[GGA-PBE] vacancy-ordered double perovskite Cs2PbCl6: volume = 35 Å³ per atom; vs experiment: volume 31.57 Å³/atom (diffraction)
[RPBE] ordered Hf0.75Zr0.25O2 [P-4m2], +2.4% biaxial strain in the (001) plane: volume = 12 Å³ per atom
[DFT-LDA] MnRhSb6 [C2/m] (remark: doubtful: it includes the strain energy of another functional's geometry): enthalpy of formation = -0.1 eV per atom
[PET-OMat-S+D3(BJ) (machine-learned potential)] YInAl2N4 [P4/mmm], on the lattice of ScInAl2N4: second-order elastic constant C44 = 141.9 GPa, Poisson's ratio from the Hill-averaged bulk and shear moduli = 0.254, longitudinal wave velocity of the polycrystalline aggregate = 8.762 km s⁻¹, isotropic aggregate VS = 5.029 km s⁻¹, elastic Debye temperature θD = 763.0 K
[GGA-PBEsol] Sr2ScTaO6 [P4/mmm] (remark: doubtful): hole effective mass mh* harmonically averaged over directions = 1.432 m₀
[PET-OMAD-S (machine-learned potential)] Pb3SSeTe [Cm]: enthalpy of formation = -0.4 eV per atom
[GGA-PBE] VZr [Pm-3m]: total magnetic moment per atom = 0.0 μB per atom
[GGA-PBEsol] CuFeP2O7 [C2]: volume = 11 Å³ per atom
[GGA-PBE] InS, sheet, +4.5% uniaxial strain along a shortest lattice vector: calculated minimum direct energy gap = 1.446 eV
[RPBE] HfWO4 [P4/mmm], +2% biaxial strain in the (110) plane: density of electronic states g(E) within roughly 0.2 eV on either side of the Fermi level = 0.900 states/eV per atom, E_strained − E_unstrained = 13.13 meV atom⁻¹, half-trace of the in-plane stress tensor (compression negative) = 10.30 GPa
[GGA-PBE] Ga8N5P3 [P3m1], +1.5% biaxial strain in the (0001) plane: E_strained − E_unstrained = 4.397 meV atom⁻¹, half-trace of the in-plane stress tensor (compression negative) = 3.147 GPa
[DFT-LDA] BaSrRu2O6 [Fm-3m], -1% biaxial strain in the (111) plane: density of electronic states g(E) within roughly 0.2 eV on either side of the Fermi level = 0.799 states/eV per atom, spin polarisation in the vicinity of the Fermi level = 7.05 %, largest atomic spin magnetic moment = 0.649 μB
[HSE] GeSb2S4 [R3m]: calculated minimum direct energy gap = 0.386 eV
[PBE+U] trirutile Ta2VO6, no spin (remark: doubtful: it includes the strain energy of another functional's geometry): energy relative to the solution obtained from ferromagnetic initial spins = 2190 meV per V atom
[vdW-DF-cx] ZrVWC2 [R3m], +2.4% biaxial strain in the (0001) plane (remark: doubtful: the k-mesh, or the interpolation on it, may be too coarse): density of electronic states g(E) within roughly 0.2 eV on either side of the Fermi level = 0.313 states/eV per atom
[rigid-ion Morse (force field)] rutile-type ZrO2 [P42/mnm] (remark: without LO-TO splitting): highest phonon wavenumber at q = 0 (without LO–TO splitting) = 929 cm-1; vs experiment: ZrO2 (monoclinic, P21/c): highest zone-centre phonon 757 cm⁻¹ (highest Raman-active mode, Raman spectroscopy)